DFT results

HSE06 hybrid DFT predicts that Ga7PAs2Sb4 [No. 44] has a computed widest gap near the Fermi level of 0.811 eV and a computed gap between filled and empty levels of 0.811 eV.
HSE06+D3(BJ) predicts that a Si(S) center in SO3 [No. 14] (1 in 8) has a computed widest gap near the Fermi level of 4.221 eV, a computed gap between filled and empty levels of 3.080 eV, a net spin moment of the cell of 2 μB and a largest spin moment on one atom of 0.759 μB.
GGA-PBEsol gives a V(S)^{0} center in Zn6S2Se3Te [No. 115] (24-atom cell) a computed widest gap near the Fermi level of 1.264 eV and a computed gap between filled and empty levels of 1.264 eV.
r2SCANh gives Mg3CdZn2O6 [No. 21] a computed widest gap near the Fermi level of 2.923 eV and a computed gap between filled and empty levels of 2.923 eV.
HSE06 hybrid DFT predicts that Ba substituting for K in KAs2 [C2/m] (1 in 12) has a computed widest gap near the Fermi level of 0.691 eV and a computed gap between filled and empty levels of 0.000 eV.
HSE06+D3(BJ) gives In5Ga3Se8 [No. 6] a computed widest gap near the Fermi level of 1.204 eV and a computed gap between filled and empty levels of 1.204 eV.
HSE06 hybrid DFT predicts that Al3AsSb2 [P63mc] has a computed widest gap near the Fermi level of 0.985 eV and a computed gap between filled and empty levels of 0.985 eV.
r2SCAN+D3(BJ) gives wolframite-type MgMoO4 a computed widest gap near the Fermi level of 2.909 eV and a computed gap between filled and empty levels of 2.909 eV. In the lab, MgMoO4 (C2/m) shows an optical gap of 4.97 eV (the energy at which the edge's Urbach tails converge, from 100 to 500 K, by optical absorption, on a single crystal).